{"formula": "hexagonal Ga4MgSr", "sg": "No. 187", "xc": "AM05", "volume [Å³/atom]": 20.6}
{"formula": "tetragonal Al4N3P", "sg": "No. 121", "xc": "HSE12", "calculated band gap [eV]": 2.21}
{"formula": "AgGaSe2", "sg": "P-4m2", "xc": "PET-MAD-S 1.6 (machine-learned potential)", "formation energy [eV/atom]": -0.52, "expt.": "AgGaSe2 (I-42d): formation enthalpy -239.4 kJ/mol (298 K, EMF)"}
{"formula": "Mg5S3Se2", "sg": "Cm", "case": "-1.2% biaxial strain in the (001) plane", "xc": "DFT-r2SCAN", "remark": "without LO-TO splitting", "highest zone-center phonon frequency [cm-1]": 374}
{"formula": "trigonal ordered VMoS0.5Se3.5", "sg": "No. 156", "xc": "DFT-HSE06", "net magnetic moment [μB/atom]": 0.17}
{"formula": "tetragonal AgGaPt2", "sg": "No. 123", "xc": "PET-OMat-S (machine-learned potential)", "elastic constant C44 [GPa]": 53.77, "Poisson's ratio (Hill average)": 0.348, "longitudinal speed of sound in a polycrystal [km/s]": 3.898, "transverse speed of sound in a polycrystal [km/s]": 1.883, "elastic Debye temperature [K]": 251.1}
{"formula": "WMo3SSe7", "sg": "P3m1", "case": "at 6 GPa", "xc": "GFN1-xTB (tight binding)", "remark": "without LO-TO splitting", "highest zone-center phonon frequency [cm-1]": 379}
{"formula": "trigonal Mo2Ru", "sg": "No. 164", "xc": "DFT-PBEsol", "formation energy [eV/atom]": 0.19}
{"formula": "B-Ta2O5", "sg": "C2/c", "case": "at 3 GPa", "xc": "r2SCAN+rVV10+SOC", "volume [Å³/atom]": 11.5, "expt.": "Ta2O5 (Pmmm) at ambient pressure: volume 12.73 Å³/atom (diffraction)"}
{"formula": "tetragonal ordered Zn2Se0.5S0.5Po", "sg": "No. 82", "xc": "PET-MAD-S 1.6+D3(BJ) (machine-learned potential)", "elastic constant C44 [GPa]": 32.43, "Poisson's ratio (Hill average)": 0.315, "longitudinal speed of sound in a polycrystal [km/s]": 3.660, "transverse speed of sound in a polycrystal [km/s]": 1.903, "elastic Debye temperature [K]": 215.8}
{"formula": "trigonal O6PPbPt", "sg": "No. 149", "xc": "DFT-r2SCAN", "remark": "without LO-TO splitting", "highest zone-center phonon frequency [cm-1]": 724}
{"formula": "TiNbSe4", "sg": "P2/m", "xc": "rVV10", "density of states within about 0.4 eV of the Fermi level [states/eV per atom]": 0.559, "highest zone-centre vibration of the computed cell [cm⁻¹]": 287.9}